formula  space group  system  theory  remark  volume [Å³/atom]  measured
galena (lead sulphide)  Fm-3m, cubic  +1.5% axial strain in the [110] direction  PET-OMAD-S (machine-learned potential)  -  25.8  unstrained PbS (Fm-3m): volume 25.91 Å³/atom (150 K, diffraction)
Ag1 Cl2 Na1  P4/mmm, tetragonal  -  PBEsol  -  20.8  -
ordered GeS0.5Se0.5  R-3m, rhombohedral  under 2 GPa pressure  PET-OMAD-S (machine-learned potential)  -  19.7  -
Ag1 Al6 Au1 Hf4  C2/m, monoclinic  biaxially strained by +1% in the (001) plane  PBEsol  -  17.3  -
Cr3 Ga1 Mn1 Sn1  P4mm, tetragonal  -  PBEsol  -  12.8  -
TaNbC2  P-6m2  -1.2% biaxial strain in the (10-10) plane  PBE  -  11.3  -
ordered Nb0.5Ta0.5S2  P2/m, monoclinic  under 1 GPa pressure  PBE+D3(BJ)  -  18.0  -
Ga1 N3 Sc1 Y1  Imm2, orthorhombic  under 10 GPa pressure  SevenNet-l3i5 (machine-learned potential)  -  11.6  -
Ga4P3As  P-4m2  -0.8% biaxial strain in the (001) plane  GFN1-xTB (tight binding)  -  22.7  -
N3 Ti2 Zr1  P-3m1, trigonal  under 7.5 GPa pressure  PBEsol  -  9.9  -
As1 P1 Si1 Zn1  R3m, rhombohedral  biaxially strained by -3% in the (0001) plane  PBE  -  20.1  -
Cl4 Pb1 Sr1  P4/nmm, tetragonal  -  vdW-DF-C09  -  25.7  -
Bi3 Sr4  I-43d, cubic  +2.4% axial strain in the [111] direction  PBE  -  38.3  unstrained Bi3 Sr4 (I-43d): volume 36.81 Å³/atom (diffraction)
C1 Si1 Ta2  Pmmn, orthorhombic  under 3 GPa pressure  MACE-MPA-0 (machine-learned potential)  -  13.7  -
cubic rubidium germanium triiodide  -  under 0.5 GPa pressure  LDA  -  37.5  RbGeI3 (Pm-3m) at ambient pressure: volume 43.07 Å³/atom (diffraction)
Cu2 La1  P6/mmm, hexagonal  under 1 GPa pressure  PBEsol  -  19.2  Cu2 La1 (P6/mmm) at ambient pressure: volume 20.81 Å³/atom (diffraction)
Cu2 Ru4 Ta3 Ti3  P-3m1, trigonal  biaxially strained by -1.2% in the (0001) plane  PBE  -  15.0  -
Li2AgAl  Fm-3m  -  PBEsol  -  14.9  Li2AgAl (F-43m): volume 16.00 Å³/atom (diffraction)
beta-silver orthovanadate  -  under 4 GPa pressure  PBEsol  -  14.2  Ag3VO4 (C2/c) at ambient pressure: volume 14.55 Å³/atom (153 K, diffraction)
Nb3Pt3SnGeSi2  Pm  -  PET-OMat-S (machine-learned potential)  doubtful: it relaxed to a cell whose proportions differ from the given one's by over 8%  17.5  -
TiCoGe  P-62m  +0.8% biaxial strain in the (0001) plane  MACE-MPA-0 (machine-learned potential)  -  13.9  -
Be1 Cd1 Hg1 Se3  P3m1, trigonal  -  LDA  -  23.6  -
Na3Cu2F5  I4/mmm  -  PBEsol  -  12.2  -
Ba1 Ce1 F2 O2  R3m, rhombohedral  biaxially strained by -0.5% in the (10-10) plane  PBE  -  16.9  -
Hf1 S1 Se1  P-3m1, trigonal  -  PBE+D3(BJ)  doubtful  22.9  -
Ba2BiTaO6  P4/mmm  at 5 GPa  r2SCAN  -  15.3  -
Cu3 Ga1  Pm-3m, cubic  -  PBE  -  12.8  -
ordered Mg0.25Cd0.25Zn0.5O  P3m1, trigonal  -2% axial strain in the [1-100] direction  PBEsol  -  12.8  -
As1 Bi2 S3  P-3m1, trigonal  under 1 GPa pressure  LDA  -  21.5  -
C1 N3 Ta1 W3  Cm, monoclinic  -  PBE  -  12.4  -
Sr2HgB2O6  R-3m  -2% biaxial strain in the (0001) plane  PET-OMAD-S+D3(BJ) (machine-learned potential)  -  12.3  -
Al1 As1 Ga2 Sb2  P3m1, trigonal  biaxially strained by +1% in the (0001) plane  r2SCAN  -  27.4  -